Within r2SCAN, MnNi5 (Cmmm) is found to have a volume per atom of 11.0 Å3/atom.

Within r2SCAN+D3(BJ)-ATM, Ti2Ru (Cmcm, #63) is found to have a volume per atom of 15.1 Å3/atom.

Within PET-OMat-S (machine-learned potential), SrPdSi (P213, #198) is found to have a volume per atom of 23.8 Å3/atom.

Hf4Pd2AgAu5 (I4mm, #107) was studied in r2SCAN, where its volume per atom equals 17.9 Å3/atom.

Rh2P2SeS (P21) was studied in r2SCAN, where its volume per atom equals 15.8 Å3/atom.

SrPb2Te3 (C2/m, #12) was studied in HSE06, where its volume per atom equals 35.7 Å3/atom.

Within PBEsol, ordered Ba2IrAl0.75Ga0.25 (R3m, #160) is found to have a volume per atom of 35.3 Å3/atom.

TaW2 (C2/m, #12) was studied in r2SCAN, where its volume per atom equals 16.5 Å3/atom.

InGa2As2Sb (P1, #1) was studied in r2SCAN, where its volume per atom equals 26.5 Å3/atom.

Within PBEsol, RuPdZnGa (F-43m, #216) is found to have a volume per atom of 13.5 Å3/atom.

Within PBEsol, Nb4VIr5 (P4/mmm, #123) is found to have a volume per atom of 15.1 Å3/atom.

ordered CdS0.6Te0.4 (R3m, #160) was studied in HSE06, where its volume per atom equals 29.2 Å3/atom.

Ti3Co3Pt2Al2 (C2/m) was studied in PET-OMat-S (machine-learned potential), where its volume per atom equals 13.9 Å3/atom.

ZrNbN (P4/nmm, #129) was studied in PET-OMat-S (machine-learned potential), where its volume per atom equals 14.6 Å3/atom.

Within r2SCAN, MgYAl4 (Immm) is found to have a volume per atom of 19.9 Å3/atom.

CdSn2S3 (Imm2) was studied in r2SCAN+rVV10, where its volume per atom equals 25.0 Å3/atom.

NiCu2Al3 (P4/mmm, #123) was studied in PET-OMat-S (machine-learned potential), where its volume per atom equals 12.8 Å3/atom.

Within EAM (force field), Pt2NiCu4 (C2/m) is found to have a volume per atom of 12.3 Å3/atom.

Within r2SCAN+SOC, AuCu (Pm-3m, #221) is found to have a volume per atom of 14.4 Å3/atom. In experiments on AuCu (P4/mmm), the volume is 14.39 Å³/atom (diffraction).

Ba2IrZn6 (P-3m1, #164) was studied in r2SCAN, where its volume per atom equals 22.9 Å3/atom.

Pd3In (Fmmm, #69) was studied in PBEsol, where its volume per atom equals 15.7 Å3/atom.

Within CHGNet 0.3.0 (machine-learned potential), LuCoO3 perovskite (Pnma, #62) is found to have a volume per atom of 10.7 Å3/atom. Experiment gives it a volume of 10.01 Å³/atom (diffraction).

Within r2SCAN+rVV10, RbLi2InCl6 (R-3, #148) is found to have a volume per atom of 27.2 Å3/atom.

In3Al3N5As (Cm, #8) was studied in r2SCAN, where its volume per atom equals 14.6 Å3/atom.

Ca3SiO (Pnma, #62) was studied in r2SCAN, where its volume per atom equals 20.9 Å3/atom. Measurements on it find a volume of 20.98 Å³/atom (diffraction).

Within GFN1-xTB (tight binding), W3Se4STe (P1) (remark: doubtful: it relaxed to a cell whose proportions differ from the given one's by over 8%) is found to have a volume per atom of 18.4 Å3/atom.

elpasolite K2NaCrF6 was studied in MACE-MPA-0 (machine-learned potential), where its volume per atom equals 15.3 Å3/atom. Experiment gives it a volume of 14.17 Å³/atom (293 K, diffraction).

Within MACE-MPA-0 (machine-learned potential), MnFe2Ni (P3m1) is found to have a volume per atom of 11.1 Å3/atom.

NiPtSi4 (P4/mmm) was studied in MACE-MPA-0 (machine-learned potential), where its volume per atom equals 15.0 Å3/atom.

Within r2SCAN, Cs2P3 (Fmmm, #69) is found to have a volume per atom of 36.3 Å3/atom. Measurements on it find a volume of 35.29 Å³/atom (diffraction).

Fe13Sn2Ge (P4/mmm, #123) was studied in PBEsol, where its volume per atom equals 12.1 Å3/atom.

ZrNbTa2Ge2 (P4mm, #99) was studied in GAM, where its volume per atom equals 17.8 Å3/atom.